Calculated properties

We ran GGA-PBEsol on Ag3MnF7 [Cm] and found that its lattice parameter a is 8.573 Å, its length of lattice vector b is 7.096 Å, its c-axis lattice parameter is 5.922 Å, its crystal density is 5.608 g/cc, its average distance from each atom to its closest neighbor is 1.948 Å and its interaxial angle β in the conventional cell is 122.8 deg.
As measured, Mg2BaGe2 (I4/mmm) has a volume of 24.71 Å³/atom (diffraction). We ran GGA-PBEsol on tetragonal Mg₂BaGe₂ [I4/mmm, no. 139] and found that its V/N is 24.2 Å^3/atom.
We ran PET-MAD-S 1.6 (machine-learned potential) on tetragonal CdPb₃S₄ [P4/mmm, no. 123] (remark: without LO-TO splitting) and found that its ω_max(Γ) is 266 cm-1.
We ran PBE0 on trigonal Cd₆SSeTe₄ [P3m1, no. 156] and found that its calculated band gap E_g is 1.68 eV.
When rhombohedral perovskite lanthanum cobalt oxide (-0.5% (0001) biaxial strain) is calculated with PET-OMat-S (machine-learned potential), the total energy per atom referenced to zero strain is 0.385 meV/atom and the mean in-plane stress σ_∥ (positive = tensile) is -1.092 GPa.
In the lab, C4H2N10O7 (Pc) shows a = 7.8 Å (single crystal, 173 K, single-crystal XRD, on the paper's own axes). We ran rVV10 on monoclinic C₄H₂N₁₀O₇ [Pc, no. 7] (external pressure of 3 GPa) and found that its lattice parameter a is 7.584 Å, its length of lattice vector b is 7.876 Å, its c-axis lattice parameter is 8.410 Å, its crystal density is 2.268 g/cc, its average distance from each atom to its closest neighbor is 1.247 Å and its min. C–1NN distance is 1.306 Å.
We ran M06-SX on cubic SnRhTiLi [F4̄3m, no. 216] and found that its calculated minimum direct energy gap is 2.341 eV.
When hexagonal Sc₂Mg₂O₅ [P6₃/mmc, no. 194] is calculated with HSE (remark: doubtful: it includes the strain energy of another functional's geometry), the formation energy is -3.24 eV atom⁻¹.
We ran MACE-MPA-0 (machine-learned potential) on tetragonal AlNi₂CaSi [I4̄m2, no. 119] and found that its V/N is 16.1 Å^3/atom.
When rutile-type silicon dioxide is calculated with GGA-PBEsol, the total energy with respect to the P3121 structure is 59.10 meV/atom.
When eta-Sn₄Au [Ccce, no. 68] (+4.5% [010]/[001] shear strain) is calculated with vdW-DF3-opt1, the DOS within ~0.2 eV of E_F is 0.456 states/eV per atom.
We ran r²SCAN on rhombohedral SnSc₂CdO₆ [R3, no. 146] (uniaxially strained by +1% along [0001], zero transverse strain) and found that its average distance from each atom to its closest neighbor is 2.079 Å, its min. Sc–1NN distance is 2.061 Å and its maximum first-shell Sc–neighbour separation r_max is 2.220 Å.